Computed values

Zr2AgIn (I4/mmm), neutral Zr-on-In antisite, 32-atom cell, from the pure elements; PBEsol; formation energy: 1.26 eV
Sr5N2S2 (C2/m), (010) surface, 4.9 Å film; HISS; theoretical electronic band gap: 1.95 eV
ScTi₂Ru₃ (P4/mmm), (110) facet, film thickness 8.7 Å; r2SCAN; average nearest-neighbour interatomic distance: 2.580 Å; separation of the film's two opposite outermost atomic planes: 6.923 Å; shortest nearest-neighbor distance: 2.527 Å
SrMg₂P₂O₈ (P3̄), (101̄1) facet, film thickness 3.9 Å; r2SCAN+rVV10; theoretical electronic band gap: 4.70 eV
GaAl₂PSb₂ (P3m1), neutral phosphorus-on-antimony antisite defect (next to 3 Al and 1 Ga), 54-atom host supercell; SCAN0; theoretical largest spacing between adjacent energy levels near the Fermi level: 1.246 eV; theoretical energy separation between the highest filled and lowest empty states: 1.246 eV
NbInS2 (P-6m2), (11-20) surface, 9.8 Å film; optB86b-vdW (remark: doubtful); DOS within ~0.2 eV of EF: 0.390 states/eV per atom
K₂CuIrH₆ (P3̄m1), (112̄0) facet, film thickness 5.6 Å; r2SCAN; surface energy per unit area: 0.34 J m⁻²
ordered Ga₀.₇₅Al₀.₂₅As₀.₅Sb₀.₅ (Amm2); r2SCAN; formation energy: -0.33 eV atom⁻¹
Al2B3As3Sb2 (C2), Ga substituting for Al (site 2 of 2), 1 in 10; PBEsol (remark: doubtful: it relaxed to a cell whose proportions differ from the given one's by over 8%); substitution energy: 0.00 eV
SrHfZr2N4 (R3m), Ti substituting for Zr (site 2 of 2), 1 in 8; r2SCAN; substitution energy: 0.67 eV
PbHfO₃ (P2₁/m), (010) facet, film thickness 5.1 Å; HSEsol; theoretical electronic band gap: 4.36 eV; vs experimental value: bulk PbHfO3 (perovskite, Pbam): band gap 3.4 eV (optical measurement)
Te (Pm-3m), (001) surface, 9.5 Å film; r2SCAN (remark: doubtful); work function Φ: 4.47 eV; vs experimental value: Te (P3121): work function 4.73 eV (approximate, photoelectric threshold)
BaSn₂O₃ (Imma); r2SCAN; direction-averaged hole mass mh (harmonic mean): 0.381 m_e
Ba3SiO5 (I4/mcm), Mo substituting for Si, 1 in 4; PBE0; theoretical energy separation between the highest filled and lowest empty states: 2.467 eV; net spin magnetization integrated over the cell: 2 μB
FeTeO₃F (P2₁/c), (001) facet, film thickness 12.3 Å; r2SCAN+rVV10 (remark: not the ground state); ionization energy: 5.92 eV
V₅O₁₂ (P1), neutral vacancy on the vanadium sublattice (site 4 of 5), 34-atom host supercell; WC (remark: doubtful: the cell, or its vacuum, may be too small for this result); net spin magnetization integrated over the cell: 3 μB; largest local magnetic moment (spin contribution): 1.837 μB